Calculated properties

1. pyrargyrite Ag3SbS3: DFT (PBEsol) ΔHf -0.13 eV atom⁻¹ [experimental value: formation enthalpy = -141 kJ/mol, or -0.2088 eV/atom (powder, 298 K, EMF with solid electrolyte)]
2. LiInO2 [I41/amd]: DFT (r2SCAN) ΔHf -1.95 eV atom⁻¹
3. Ni4Zn3As [Im-3m]: DFT (r2SCAN) V/N 11.8 Å^3/atom
4. Sr2Pb2SmCu3O8 [P4/mmm]: DFT (r2SCAN) V/N 14.5 Å^3/atom
5. Ir2SbAsTe2 [Pc]: DFT (r2SCAN) calculated direct gap Eg^dir 1.23 eV
6. LiAgO2 [C2/m]: hybrid DFT (HSE06) calculated electronic band gap 1.95 eV
7. Co2TiSb [Fm-3m]: DFT (r2SCAN) V/N 14.0 Å^3/atom
8. Ca2Y2S5 [P4/m]: r2SCAN+rVV10 relative mass loss Δm/m0 for the first S removal step 3.4 %
9. RhPtBi3Te [P21]: DFT (r2SCAN) calculated electronic band gap 0.00 eV
10. Si2O2NF [Cc]: optB86b-vdW calculated smallest direct bandgap minus fundamental bandgap of an isolated layer 0.00 eV, isolated-layer ionization energy IE (work function if metallic) 8.34 eV, vacuum level offset ΔE_vac between the two sides of an isolated layer 0.00 eV, calculated Eg(monolayer) − Eg(bulk) 0.23 eV, net magnetic moment per unit area of a freestanding monolayer 0 μB per nm²
11. BaLu2ZnO5 [I4/mcm]: DFT (r2SCAN) magnetic moment 0.00 μB per atom
12. KF [F-43m]: r2SCANh V/N 25.3 Å^3/atom [experimental value: KF (Fm-3m): volume = 19.11 Å³/atom (diffraction)]
13. RbMnCu3As2 [Pnma]: r2SCAN+rVV10 ρ_calc 5.97 g cm⁻³, E_compound − E_competing phases 61 meV/atom, E_coh 3.51 eV atom⁻¹, electronic density of states at the Fermi level N(EF) 0.38 per eV per atom
14. LaYS4 [P21]: r2SCAN+rVV10 V/N 21.5 Å^3/atom
15. TaMoBe4 [P-3m1]: DFT (r2SCAN) ΔHf -0.28 eV atom⁻¹
16. PbCrO3 [Fd-3m]: DFT (r2SCAN) max. atomic moment 1.68 μB, magnetisation μ0M 0.30 T, absolute spin polarisation at the Fermi level 89 %, energy change from FM to the most stable non-FM ordering 116 meV per magnetic atom [experimental value: PbCrO3 (Pm-3m): ordered moment = 1.9 μB (for Cr, neutron diffraction)]